With PBE, we obtain for a (001)-oriented surface of AsCoLi (space group P4/nmm, No. 129) (slab thickness = 12.3 Å) a DOS near E_F (about ±0.2 eV) of 0.801 states/eV per atom. With PBE, we obtain for bcc W an atomic volume of 16.1 Å³ per atom. Experimentally, it has a volume of 15.85 Å³/atom (diffraction). With HSE06@PBE, we obtain for a sheet of ZrSn2S6 (space group C2/m) (1 layer) an ionisation energy of 7.20 eV. With r²SCAN, we obtain for HfO4Si (space group P2_1, No. 4) (remark: doubtful: it includes the strain energy of another functional's geometry) a formation enthalpy of -3.19 eV atom⁻¹. When HfO4Si (hafnon (zircon structure), I41/amd) is measured, the formation enthalpy is -2050.6 kJ/mol (298 K, drop solution calorimetry). Calculations on the (001) surface of VF2 (space group P42/mnm) (6.6 Å film) with PBE+U yield a largest atomic spin magnetic moment of 2.790 Bohr magnetons. With SevenNet-0 (machine-learned potential), we obtain for a neutral S vacancy (site 2 of 8) in HfNb2S8Sn (space group P3m1, No. 156) (48 atoms per supercell, pure elements as reference) (remark: doubtful: it includes the strain energy of another functional's geometry) a defect formation energy of 2.77 eV. Calculations on the (110) surface of EuO (space group Fm-3m) (8.8 Å film) with PBEsol yield an electron work function of 2.37 eV. Measurements on EuO (Fm-3m) find a work function of 2 eV. With PBE+D3(BJ), we obtain for MgN2Si (space group R3m, No. 160) an a-axis lattice constant of 3.070 Å, a lattice constant c of 15.85 Å, a mass density of 3.096 g cm⁻³, a ⟨d_NN⟩ of 1.782 Å and an average distance from Mg to its 4 nearest neighbors of 2.001 Å. In the lab, MgN2Si (Pna21) shows a density of 3.12 g/cm³ (X-ray density, X-ray powder diffraction). Calculations on zinc blende GaSb (space group F-43m, No. 216) with PBE (remark: doubtful: the k-mesh, or the interpolation on it, may be too coarse) yield a speed of sound (longitudinal, polycrystalline) of 3.757 km s⁻¹, a S-wave velocity of the polycrystalline material of 2.023 km s⁻¹ and a Θ_D (elastic) of 215.8 K. When it is measured, the longitudinal speed of sound is 4.3 km/s, the transverse speed of sound is 2.52 km/s and the Debye temperature is 266 K (referred to 0 K). Calculations on a (10-11)-oriented surface of BaCd2P2 (space group P-3m1, No. 164) (slab thickness = 6.9 Å) with RPBE yield an ionisation energy of 3.44 eV. Calculations on a (010)-oriented surface of GeSiW (space group Cmcm, No. 63) (slab thickness = 16.1 Å) with PBE yield a theoretical bandgap energy of 0.00 eV. With PBEsol, we obtain for ordered Na0.5Li0.5Ta0.5Nb0.5O3 (space group R3, No. 146) an electron effective mass m* of 1.04 mₑ. With PBEsol, we obtain for a neutral Nb vacancy (next to 4 C and 2 O) in CNb2O (space group Imm2, No. 44) (36-atom supercell) (remark: doubtful: the moment doesn't fit the electron count, so bands are partly filled on this k-mesh) a net spin magnetization integrated over the cell of 0.661 Bohr magnetons and a largest atomic spin magnetic moment of 0.037 Bohr magnetons. With rev-vdW-DF2, we obtain for an ultrathin sheet of Cl2Fe (space group R-3m, No. 166) (1 ML) a DOS near E_F (about ±0.2 eV) of 0.803 states/eV per atom, a spin polarization near the Fermi level of -100 % and a largest atomic spin magnetic moment of 3.499 Bohr magnetons. Calculations on an ultrathin sheet of InTe with PBE yield a theoretical width of the largest electronic gap close to E_F of 1.326 eV and a theoretical energy of the lowest unoccupied state relative to the highest occupied state of 1.326 eV. With PBE, we obtain for ordered RbMg0.5Zn0.5H3 (space group Fm-3m, No. 225) an electron effective mass m* of 0.28 mₑ. With PW91, we obtain for a (100) film of Fe3C (about 8 Å thick, with Os for the outermost Fe) (remark: doubtful) an electron work function of 5.28 eV. With PBE, we obtain for a (11-20)-oriented surface of C4Si3Ta (space group P3m1, No. 156) (slab thickness = 6.3 Å) an ionisation energy of 4.53 eV. With PBE, we obtain for CrO6Re (space group P4/mmm, No. 123) (remark: doubtful) a DOS near E_F (about ±0.4 eV) of 0.296 states/eV per atom. Calculations on a (10-10)-oriented surface of wurtzite AlN (space group P6_3mc, No. 186) (slab thickness = 8.1 Å) with PBEsol yield a surface energy γ of 2.31 J m-2. With PBE+D3(BJ), we obtain for Sb2Se2SnTe2 (space group R3m, No. 160) (remark: doubtful: the gap is so narrow that the bands may be crossed or inverted) a theoretical minimum direct energy gap of 0.087 eV. Calculations on AlInO3 (space group P6_3/mmc, No. 194) with PET-OMAD-S (machine-learned potential) yield an atomic volume of 10.9 Å³ per atom. With PBEsol, we obtain for an ultrathin sheet of PbS2Se2Sn3 (remark: doubtful) an ionisation energy of 4.17 eV. Calculations on a Ge-on-Al substitution (next to 8 Al, 1 Nb and 3 Ti) in Al6NbTi (space group C2/m, No. 12) (substitution level 1/18) with PBE yield a DOS near E_F (about ±0.4 eV) of 0.273 states/eV per atom. Calculations on a (110)-oriented surface of ordered PbS0.5Se0.5 (space group P4/mmm, No. 123) (slab thickness = 12.0 Å) with PBEsol yield a ⟨d_NN⟩ of 2.805 Å, an extent of the slab's atomic coordinates along the surface normal of 9.069 Å and a shortest interatomic distance of 2.721 Å. With PBEsol, we obtain for Fe2NiAl3 (space group P-3m1) (remark: doubtful) a DOS near E_F (about ±0.4 eV) of 0.595 states/eV per atom. With PBEsol, we obtain for Ga4ScAlAs6 (space group Cm) a theoretical width of the largest electronic gap close to E_F of 0.475 eV and a theoretical energy of the lowest unoccupied state relative to the highest occupied state of 0.475 eV. With PBEsol, we obtain for an In-on-Te substitution in vacancy-ordered double perovskite Cl6Cs2Te (substitution level 1/4) a ΔE_sub of -0.82 eV. Calculations on a (100)-oriented surface of CoFeNi (space group I4mm, No. 107) (slab thickness = 6.1 Å) with r²SCAN (remark: doubtful: it includes the strain energy of another functional's geometry) yield a surface energy γ of 2.50 J m-2. With LDA, we obtain for a neutral Cu interstitial in ceria (CeO2) (space group Fm-3m) (24-atom cell) (remark: doubtful: the moment doesn't fit the electron count, so bands are partly filled on this k-mesh) a net spin magnetization integrated over the cell of 0.802 Bohr magnetons and a largest atomic spin magnetic moment of 0.130 Bohr magnetons. With PBEsol, we obtain for a (010)-oriented surface of CoNiPt (space group Imm2, No. 44) (slab thickness = 8.9 Å) an electron work function of 5.04 eV. With PBE, we obtain for the (010) surface of In3GaN4 (space group Cm) (7.0 Å film) a ⟨d_NN⟩ of 2.022 Å, an extent of the slab's atomic coordinates along the surface normal of 5.698 Å and a shortest interatomic distance of 1.871 Å.